First-principles data

Task: estimate the r2SCAN result for NiRe2O6 (P21/c).
Answer: current spin polarization P (maximized over direction) 0.0 %, largest altermagnetic splitting between spin-up and spin-down bands 0.00 eV, avg. altermagnetic splitting ΔE_avg 0.000 eV and E(lowest non-altermagnetic order) − E(lowest altermagnetic order) -8.3 meV per magnetic atom

Q: What does AFQMC on cohesion (against r²SCAN) give for orthorhombic MgLi2H4 (#55)?
A: The AFQMC correction to E_coh is 0.02 eV per atom.

Task: estimate the HSE06 result for titania(B).
Answer: calculated band gap E_g 4.45 eV
Measurements on it find a band gap of 3.0 eV (TiO2 (B), n-type).

Task: estimate the PBE result for CsCl-type AgLa (#221).
Answer: calculated band gap E_g 0.00 eV
In experiments on AgLa (Pm-3m), the band gap is 0 eV (a metal, no gap).

Q: What does optB86b-vdW give for SiH3Cl (Cmc21)?
A: The calculated density is 1.39 g cm⁻³ and the signed distance to the hull of all other phases (positive above) is 9 meV atom⁻¹.

Q: What does PBE give for orthorhombic SnCoLa (#62)?
A: The maximum local magnetic moment is 0.82 μ_B, the magnetization is 0.00 T, the absolute spin polarisation at the Fermi level is 0.0 % and the energy by which FM order is favored over the best competing order is -14 meV per magnetic atom.

Q: What does r2SCAN give for tetragonal SnHgBaTe4 (#82)?
A: The cell volume per atom is 39.4 A^3/atom.

Task: estimate the r2SCAN result for orthorhombic HfLu2O4S (#63).
Answer: formation energy -3.49 eV per atom

Task: estimate the r²SCAN+rVV10 result for cubic Be(OH)2 (beryllium dihydroxide) (#217).
Answer: formation energy -1.76 eV per atom
Measurements on Be(OH)2 (β, P212121) find a formation enthalpy of -905.8 kJ/mol (single crystal, 298.15 K, HF solution calorimetry).

Task: estimate the r²SCAN+rVV10 result for monoclinic WNa2Cl6 (#14).
Answer: calculated smallest valence-to-conduction band separation at the same k-point 0.52 eV

Q: What does r2SCAN give for hexagonal Ga3Y (#194)?
A: The cell volume per atom is 19.2 A^3/atom.

Q: What does r2SCAN give for orthorhombic BeCoB (#63)?
A: The maximum local magnetic moment is 0.54 μ_B, the magnetization is 0.00 T, the absolute spin polarisation at the Fermi level is 0.0 % and the energy by which FM order is favored over the best competing order is -8 meV per magnetic atom.

Q: What does r2SCAN give for orthorhombic AgNaF3 (#62)?
A: The formation energy is -1.97 eV per atom.

Task: estimate the r²SCAN+rVV10 result for α-trimagnesium diantimonide.
Answer: calculated smallest valence-to-conduction band separation at the same k-point 1.76 eV

Task: estimate the r²SCAN+U+rVV10 result for trigonal RuMnLiCl6 (#149).
Answer: cell volume per atom 21.5 A^3/atom

Task: estimate the r2SCAN result for triclinic Au2LuAgF6 (#2).
Answer: magnetic moment per atom 0.00 μB/atom